Calculated properties

| Formula | Space group | System | Theory | Result | lab value |
|---|---|---|---|---|---|
| Zn2GeS4 | I-4, no. 82 | - | r²SCAN+rVV10 | average volume per atom 20.3 A^3/atom | - |
| Cd2MgS3 | Cmc2_1, no. 36 | - | strained cells' stresses (r²SCAN+rVV10) | AMSET input longitudinal modulus 85 GPa | - |
| Sr2SiS4 | P2_1, no. 4 | - | HSE06 hybrid DFT | theoretical energy gap 3.98 eV | Sr2SiS4 (P21/m): optical gap 4.35 eV (roughly, the onset of absorption, at an unstated temperature, by diffuse reflectance, on a powder) |
| Sc2TeSe2 | Immm, no. 71 | - | HSE06 hybrid DFT | average volume per atom 27.0 A^3/atom | - |
| (100) PtNi4Zr surface | F-43m, no. 216 | - | r2SCAN meta-GGA | surface energy γ 2.44 J/m^2 | - |
| (100) HgNi2Tb6 surface | Immm, no. 71 | spin-restricted | r2SCAN meta-GGA | work function φ 2.91 eV | - |
| Zr4Se | P2/c | - | r2SCAN meta-GGA | net spin moment 0.00 μB per atom | - |
| Al2Nb | Pnma, no. 62 | - | r2SCAN meta-GGA | net spin moment 0.00 μB per atom | - |
| Ga2InAu2 | P6_3/mmc, no. 194 | - | r2SCAN meta-GGA | crystal density 10.68 g/cm³; decomposition energy (negative if stable) -18 meV per atom; cohesive energy per atom 3.25 eV atom⁻¹; D(EF) 0.32 per eV per atom | - |
| ScNb3O9 | P21/m | (11-1) surface | r2SCAN meta-GGA | surface energy γ 0.68 J/m^2 | - |
| Mg3Te2Se | Cmc21 | - | HSE06 hybrid DFT | theoretical Eg (direct) 3.37 eV | - |
| (211) Cu3BaSe3 surface | Pm-3n, no. 223 | - | r2SCAN meta-GGA | surface energy γ 0.37 J/m^2 | - |